{"formula": "TiNb10", "sg": "C2/m, No. 12", "case": "(001) facet, 12.3 Å thick film", "xc": "r2SCAN+D3(BJ)-ATM", "density of states N(E) averaged over approximately E_F ± 0.2 eV [states/eV per atom]": 1.325}
{"formula": "BaGa", "sg": "I4/mmm, No. 139", "case": "(100) facet, 14.6 Å thick film", "xc": "r2SCAN meta-GGA", "surface energy γ [J m-2]": 0.68}
{"formula": "Pb4SnS5", "sg": "I4/m, No. 87", "case": "(100) facet, 18.6 Å thick film", "xc": "DFT-LDA", "remark": "doubtful: the cells may differ in a second way, such as a distortion that only some of them made, so their differences needn't come from the stated change", "CBM depth below vacuum [eV]": 3.94}
{"formula": "V3Se4", "sg": "C2/m, No. 12", "case": "(010) facet, 8.3 Å thick film", "xc": "HSEsol", "remark": "not the ground state", "calculated band gap E_g [eV]": 0.00}
{"formula": "Sc3Zn4Si2", "sg": "P-62m, No. 189", "case": "(10-10) facet, 11.1 Å thick film", "xc": "HISS", "vacuum work function [eV]": 3.39}
{"formula": "CdP2", "sg": "Pna21", "case": "Fe substituting for Cd, 12.5% Fe", "xc": "DFT (PBEsol)", "calculated gap between the highest occupied and lowest unoccupied levels [eV]": 0.091}
{"formula": "Mn2FeCo", "sg": "Pmm2, No. 25", "case": "Cr substituting for Fe (CrFe), substitution level 1/8", "xc": "r2SCAN meta-GGA", "density of states N(E) averaged over approximately E_F ± 0.4 eV [states/eV per atom]": 1.162}
{"formula": "macedonite (PbTiO3)", "case": "Pt substituting for Ti (PtTi), substitution level 1/6", "xc": "r2SCAN+SOC", "substitution energy E_sub [eV]": 8.78}
{"formula": "LaGa", "sg": "C2/c, No. 15", "case": "Pb substituting for Ga (PbGa), substitution level 1/14", "xc": "PET-OMat-S (machine-learned potential)", "substitution energy E_sub [eV]": -0.02}
{"formula": "Ag2InGaTe4", "sg": "I-42m, No. 121", "case": "(100) facet, 9.4 Å thick film", "xc": "HISS", "calculated smallest direct gap [eV]": 1.421, "experimental value": "AgGa0.5In0.5Te2 (alloy, I-42d): band gap = 1.14 eV (film, optical absorption)"}
{"formula": "6H-SiC", "sg": "P63mc", "case": "Pd substituting for Si (site 3 of 3), 1 in 24", "xc": "HSE06 hybrid DFT", "remark": "doubtful: it includes the strain energy of another functional's geometry", "substitution energy E_sub [eV]": 5.55}
{"formula": "Pd6Cu2Ge", "sg": "P-62m", "xc": "r2SCAN+D3(BJ)+SOC", "remark": "doubtful: it includes the strain energy of another functional's geometry", "formation energy [eV per atom]": -0.21}
{"formula": "AlB3N2P2", "sg": "Cm, No. 8", "case": "2D sheet, 2 ML", "xc": "r2SCAN+D3(BJ)", "cleavage energy [J m-2]": 0.39}
{"formula": "Sn4GeSSe9", "sg": "Cm, No. 8", "xc": "r2SCAN+D3(BJ)", "hole eff. mass (directional harmonic avg.) [m_e]": 0.415}
{"formula": "MgHg2SeTe2", "sg": "Cm", "xc": "r2SCAN meta-GGA", "hole eff. mass (directional harmonic avg.) [m_e]": 0.133}
{"formula": "Zr4Al", "sg": "I4/m, No. 87", "xc": "r2SCAN meta-GGA", "formation energy [eV per atom]": -0.19}
{"formula": "Ca8PN4", "sg": "F-43m, No. 216", "case": "(001) facet, 15.7 Å thick film", "xc": "HSE06 hybrid DFT", "remark": "doubtful: it includes the strain energy of another functional's geometry", "surface energy γ [J m-2]": 0.43}
{"formula": "TlMnCl3", "sg": "Pnma, No. 62", "case": "(001) facet, 7.2 Å thick film", "xc": "r2SCAN meta-GGA", "ionization energy [eV]": 5.93}
{"formula": "Mg3Y3RhCuZn", "sg": "P3, No. 143", "case": "La substituting for Y (LaY), substitution level 1/9", "xc": "DFT-LDA", "remark": "doubtful: it includes the strain energy of another functional's geometry", "substitution energy E_sub [eV]": 0.22}
{"formula": "CrGaSe3", "sg": "P21/m, No. 11", "xc": "rVV10", "hole eff. mass (directional harmonic avg.) [m_e]": 0.680, "polycrystalline shear modulus in the Voigt-Reuss-Hill approximation [GPa]": 14.93, "VRH Young's modulus [GPa]": 38.47, "largest local spin magnetic moment μ_spin [Bohr magnetons]": 2.926, "ν_H": 0.288}
{"formula": "Mg2Zn2S3Te", "sg": "P3m1, No. 156", "case": "neutral F interstitial (F_i), 32-atom simulation cell, with respect to the elemental phases", "xc": "r2SCAN meta-GGA", "energy of formation [eV]": -4.03}
{"formula": "Hf2TiNi4Ge4", "sg": "Immm, No. 71", "case": "neutral Ni-on-Ge antisite (NiGe) (9-fold site), 33-atom simulation cell, with respect to the elemental phases", "xc": "DFT-LDA", "remark": "doubtful: it includes the strain energy of another functional's geometry", "energy of formation [eV]": 1.95}
{"formula": "V2CS", "sg": "P63/mmc", "case": "Zr substituting for V, 1 in 16", "xc": "r2SCAN meta-GGA", "remark": "doubtful: it includes the strain energy of another functional's geometry", "substitution energy E_sub [eV]": -0.72}
{"formula": "ZnSiO3", "sg": "Pnma, No. 62", "case": "(100) facet, 9.8 Å thick film", "xc": "DFT (PBEsol)", "CBM depth below vacuum [eV]": 3.82}
{"formula": "WSSe", "case": "Sb substituting for W (next to 4 S and 2 Se) in a sheet, 25% Sb", "xc": "r2SCAN meta-GGA", "remark": "doubtful", "vacuum work function [eV]": 5.31}
{"formula": "InGaSTe", "sg": "P-3m1, No. 164", "case": "2D sheet, layer count 1", "xc": "r2SCAN+D3(BJ)", "remark": "doubtful", "CBM depth below vacuum [eV]": 4.79}
{"formula": "CuSO4", "sg": "P21/m", "case": "sheet, 1 layer", "xc": "HSE06+D3(BJ)", "remark": "not the ground state", "largest local spin magnetic moment μ_spin [Bohr magnetons]": 0.751}
{"formula": "PdZrWSe6", "case": "Sb substituting for Se (SbSe) (site 4 of 6) in a sheet, substitution level 1/18", "xc": "r2SCAN meta-GGA", "remark": "doubtful: the result may have an error that comes from the set-up or the analysis", "doped-site bond distance d_avg, averaged over the 3 nearest neighbours [Å]": 2.733}
{"formula": "YPSe4", "sg": "P-1", "case": "sheet, 1 layer", "xc": "rVV10", "cleavage energy [J m-2]": 0.33}
{"formula": "RbKZn2P2", "sg": "P-3m1, No. 164", "case": "(11-20) facet, 10.1 Å thick film", "xc": "PBEsol+D3", "ionization energy [eV]": 3.71}
{"formula": "Cu8P", "sg": "I4/mmm, No. 139", "case": "(100) facet, 15.1 Å thick film", "xc": "r2SCAN+D3(BJ)", "density of states N(E) averaged over approximately E_F ± 0.2 eV [states/eV per atom]": 0.332}
{"formula": "ordered WS1.5Se0.5", "sg": "Pc, No. 7", "case": "2D sheet, layer count 1", "xc": "HSE06+D3", "remark": "doubtful", "ionization energy [eV]": 5.72}